[SCAN+rVV10] WGe2 [I4/mmm], Pt substituting for W, 1 in 9: density of states within about 0.4 eV of the Fermi level = 0.262 states/eV per atom
[LDA] Mo2AlC [R3m], (11-20) surface, 6.0 Å film (remark: doubtful: it includes the strain energy of another functional's geometry): surface energy = 2.96 J/m2
[MS-PBEl] YScSb [P4/nmm], (100) surface, 4.3 Å film: work function = 3.30 eV
[r2SCAN] rocksalt InP [Fm-3m, #225], In-site Zr (Zr_In), on 1 of 16 sublattice sites: substitution energy = -2.36 eV
[HSE06] MgBi2O6 [P42/mnm], (001) surface, 14.7 Å film: calculated smallest direct gap = 1.666 eV; vs lab value: MgBi2O6 (P42/mnm): optical gap 1.8 eV (at an unstated temperature, on a degenerate n-type polycrystal)
[HSE12s] Y6AsSe5 [C2/m]: density of states within about 0.4 eV of the Fermi level = 0.383 states/eV per atom
[r2SCAN+rVV10] VTiMnSe4 [P1, #1], Ti-site Cd (Cd_Ti), on 1 of 4 sublattice sites: net spin moment of the cell = 0.000 μB, largest spin moment on one atom = 4.475 μB
[PET-MAD-S 1.6 (machine-learned potential)] ZnZrSc4 [P4/mmm, #123]: elastic constant C44 = 42.25 GPa, Poisson's ratio (Hill average) = 0.276, longitudinal speed of sound in a polycrystal = 4.804 km/s, transverse speed of sound in a polycrystal = 2.671 km/s, elastic Debye temperature = 312.2 K
[HSE06] CuGaSi2O6 [R3], neutral Cu-on-Ga antisite, 40-atom cell: calculated widest gap near the Fermi level = 2.087 eV, net spin moment of the cell = 2 μB, largest spin moment on one atom = 0.467 μB
[HSEsol] K2AuAgO4 [Amm2], (010) surface, 4.3 Å film (remark: doubtful: it includes the strain energy of another functional's geometry): surface energy = 0.16 J/m2
[PBEsol] MnZn3Te4 [P-42m], Ga substituting for Zn (site 2 of 2), 1 in 12 (remark: doubtful: the moment doesn't fit the electron count, so bands are partly filled on this k-mesh): net spin moment of the cell = 0.607 μB, largest spin moment on one atom = 4.174 μB
[r2SCAN] AlZn3Cu4Ca2 [P-4m2, #115], neutral Ca vacancy (V_Ca), 30 atoms/cell: mean outward shift of the defect site's first shell of neighbours = -0.021 Å, largest shift of a host atom = 0.170 Å
[PBEsol] GaMoO4(110) [I4_1md, #109], d_slab = 6.9 Å: density of states within about 0.2 eV of the Fermi level = 0.300 states/eV per atom, spin polarisation near the Fermi level = -2.60 %, largest spin moment on one atom = 0.759 μB
[r2SCAN] Ga2Cu2LaMg [C2/m, #12]: density of states within about 0.4 eV of the Fermi level = 0.532 states/eV per atom
[r2SCAN+SOC] RhAuIn4 [P4/mmm], (101) surface, 14.8 Å film (remark: doubtful): density of states within about 0.2 eV of the Fermi level = 0.453 states/eV per atom
[N12-SX] AgBSe2 [P-1], sheet, 1 layer: calculated smallest direct gap = 2.472 eV, hole mass (harmonic mean over directions) = 1.762 m_e
[PBEsol] Ta3Al2 [P4/mbm], (100) surface, 13.8 Å film: density of states within about 0.2 eV of the Fermi level = 0.600 states/eV per atom
[r2SCAN+rVV10] Ge2Bi2Se5(010) [Cm, #8], d_slab = 8.6 Å (remark: doubtful: it includes the strain energy of another functional's geometry): surface energy = 0.34 J/m2
[BEEF-vdW] Sn5GeSe6(010) [C2/m, #12], d_slab = 12.5 Å: electron affinity = 3.97 eV
[HSE06] CuAuSrSi2(100) [I-4m2, #119], d_slab = 8.5 Å: work function = 3.89 eV
[PET-MAD-S 1.6 (machine-learned potential)] Pt3TeS2Se3 [P3m1, #156], neutral S vacancy (V_S) (site 1 of 2), vs. pure elements, 36 atoms/cell (remark: doubtful: it includes the strain energy of another functional's geometry): formation energy = 2.20 eV
[r2SCAN] ScYTe [P4/nmm, #129]: density of states within about 0.2 eV of the Fermi level = 0.880 states/eV per atom
[SG4] CdZn2CuTiMg2Si2 [Amm2, #38]: volume = 16.0 Å³/atom
[SCAN] Al7InAs7Sb [Cm, #8], neutral As vacancy (V_As) (site 7 of 7), vs. pure elements, 48 atoms/cell (remark: doubtful: it includes the strain energy of another functional's geometry): formation energy = 4.47 eV
[DSH+SOC] Bi2CuKS4 [P2_1, #4], Cu-site Ag (Ag_Cu), on 1 of 4 sublattice sites: calculated widest gap near the Fermi level = 1.034 eV, calculated gap between filled and empty levels = 1.034 eV
[SevenNet-0 (machine-learned potential)] wolframite TaInO4 [P2/c, #13]: shear modulus (Hill average) = 60.25 GPa, Young's modulus (Hill average) = 161.0 GPa, Poisson's ratio (Hill average) = 0.336, longitudinal speed of sound in a polycrystal = 5.539 km/s, transverse speed of sound in a polycrystal = 2.754 km/s, elastic Debye temperature = 396.1 K
[optB86b-vdW] WMoCu2Al8 [P312]: density of states within about 0.4 eV of the Fermi level = 0.578 states/eV per atom
[optPBE-vdW] TiZr3Se8 [R-3m, #166], Zr-site vanadium, on 1 of 6 sublattice sites: substitution energy = 2.49 eV
[PET-MAD-S 1.6 (machine-learned potential)] GaAl7Cd6Pt2Sr4 [I-42m, #121]: bulk modulus = 58 GPa
[optPBE-vdW] CsPbBiCl6 [P312] (remark: doubtful: it includes the strain energy of another functional's geometry): formation energy = -1.50 eV/atom
[HSE06] Pb4SnTe5 [I4/mmm], (110) surface, 9.6 Å film: electron affinity = 3.55 eV
[HSE06] KBPO4F [Cc], neutral P vacancy, 48-atom cell: mean outward shift of the defect site's first shell of neighbours = -0.272 Å, largest shift of a host atom = 1.612 Å